Computed values

NbZr4HfN6 in Cm
functional: r²SCAN
electronic density of states near the Fermi level (within about 0.4 eV): 0.340 states/eV per atom

Sr2H3I in P-3m1, +1% uniaxial strain along [1-100]
functional: LDA
hole conductivity effective mass (directional harmonic mean): 0.265 m0
strain-induced change in total energy: 0.259 meV atom⁻¹
uniaxial stress (tension positive): 0.592 GPa

Al2Ba3Si2 in Immm, ε_biax = +3% in the (010) plane
functional: LDA
electronic density of states near the Fermi level (within about 0.2 eV): 0.499 states/eV per atom

KNbO3 (potassium niobium oxide) in Pm-3m
functional: HSE06@PBE
calculated minimum direct energy gap: 4.026 eV

PbSrBr4 in P4/nmm, at a pressure of 4 GPa
functional: r2SCAN+D3(BJ)
cell parameter a: 5.464 Å
cell parameter along the c axis: 11.13 Å
density ρ: 6.139 g/cm^3
average nearest-neighbor distance ⟨dNN⟩: 2.959 Å
minimum first-shell distance around Pb: 2.836 Å
longest center-to-vertex distance in the Pb coordination polyhedron: 2.916 Å

Mo2TiCN2 in P-3m1
functional: WC
electronic density of states near the Fermi level (within about 0.2 eV): 0.489 states/eV per atom

cassiterite (stannic oxide)
functional: LDA
volume per atom: 11.9 Å3/atom
measured: volume 11.91 Å³/atom (diffraction)

PdPb4 in Ccce, +1% uniaxial strain along [010]
functional: GGA-PBEsol
remark: doubtful
electronic density of states near the Fermi level (within about 0.2 eV): 0.507 states/eV per atom
strain-induced change in total energy: 0.161 meV atom⁻¹

Os2LiNa2O6 in R-3
functional: AM05
electronic density of states near the Fermi level (within about 0.4 eV): 0.425 states/eV per atom
spin polarisation near the Fermi level: 8.99 %
largest atomic spin magnetic moment: 0.196 μB

CdI2-type germanium diselenide, in the SnSe2 lattice
functional: GGA-PBE
⟨vF⟩: 3.054 10⁵ m/s

Ba3RuTi2O9 in P4/mmm
functional: GGA-PBE
remark: doubtful
electronic density of states near the Fermi level (within about 0.4 eV): 0.239 states/eV per atom
largest atomic spin magnetic moment: 0.453 μB

IrSrBaO4 in I4mm
functional: GGA-PBE
cell parameter a: 4.003 Å
cell parameter along the c axis: 13.16 Å
density ρ: 7.577 g/cm^3
average nearest-neighbor distance ⟨dNN⟩: 2.193 Å

LuYSi2O7 in C2, [010] axis strained uniaxially by +1.5%
functional: GGA-PBEsol
calculated Eg: 4.77 eV

Y2GeO5 (yttrium oxyorthogermanate) in C2/c
functional: GGA-PBE
cell parameter a: 14.93 Å
b-axis length: 6.920 Å
cell parameter along the c axis: 10.61 Å
density ρ: 4.706 g/cm^3
average nearest-neighbor distance ⟨dNN⟩: 1.933 Å
angle between the a and c axes of the conventional cell: 121.7 degrees
measured: b = 6.829 Å (300 K, powder XRD, on the paper's own axes); Y2GeO5 (phase not stated): density 4.83 g/cm³

TiCuRbN2 in P-4m2
functional: GGA-PBEsol
cell parameter a: 3.564 Å
cell parameter along the c axis: 6.416 Å
density ρ: 4.583 g/cm^3
average nearest-neighbor distance ⟨dNN⟩: 2.186 Å

LiNa5Se3 in P-62m, at a pressure of 2 GPa
functional: LDA
volume per atom: 22.1 Å3/atom